Simulation summary

NiBSe3 (C2/m) by r2SCAN+rVV10 → formation energy -0.28 eV/atom
Pt3Bi2Se2 (I2_13) by PBEsol → formation energy -0.30 eV/atom
TaPdSi (Pnma) by r2SCAN → formation energy -0.62 eV/atom
CaIr4Si3 (P4/mmm) by r2SCAN → formation energy -0.85 eV/atom
La4Pt3 (R-3c) by r2SCAN → formation energy -1.13 eV/atom
1T-TiS2 by r2SCAN+rVV10 → formation energy -1.51 eV/atom [lab value: formation enthalpy = -407 kJ/mol, or -1.406 eV/atom (powder, thermochemical tables of Kubaschewski et al.)]
Na2La2TiW2O12 (R-3), no spin by r2SCAN → formation energy -2.94 eV/atom
Pt5Au4 (I4/mmm) by r2SCAN → formation energy 0.05 eV/atom
Ca3(PO4)2 (R-3) by r2SCAN → formation energy -3.12 eV/atom [lab value: Ca3(PO4)2 (phase not stated): formation enthalpy = -986.2 kcal/mol (298 K)]
SrPtO3 (Cmcm) by HSE06 → formation energy -1.54 eV/atom
LiRh2Sb (Fm-3m) by r2SCAN+rVV10 → formation energy -0.61 eV/atom
V6MnGa (Pm-3) by r2SCAN → formation energy -0.17 eV/atom
Nb2NiAl3 (R-3m) by r2SCAN+rVV10 → formation energy -0.56 eV/atom
TiVO4 (Cmmm) by r2SCAN+U → formation energy -2.86 eV/atom
CaGd4O7 (C2/m) by r2SCAN → formation energy -3.60 eV/atom
Ag2SnCl6 (R-3) by HSE06 → formation energy -0.86 eV/atom
ordered Mg0.25Cd0.75Se (I-42m) by HSE06 → formation energy -0.92 eV/atom
Sr3Al2Sn2 (Immm) by r2SCAN+rVV10 → formation energy -0.63 eV/atom
Y3Ni2Ga7 (Cmmm) by r2SCAN → formation energy -0.67 eV/atom
LiAg3O4 (P-1) by r2SCAN → formation energy -0.51 eV/atom
MnIn2F6 (Imma) by HSE06+D3 → formation energy -2.52 eV/atom
Ba2Sc2O5 (Ima2) by PBE0 → formation energy -3.27 eV/atom
CsICl2 (R-3m) by optB86b-vdW → formation energy -1.32 eV/atom [lab value: formation enthalpy = -511 kJ/mol (powder, reaction calorimetry with aqueous silver nitrate)]
ZnInGeAs3 (I-42d) by r2SCAN → formation energy -0.26 eV/atom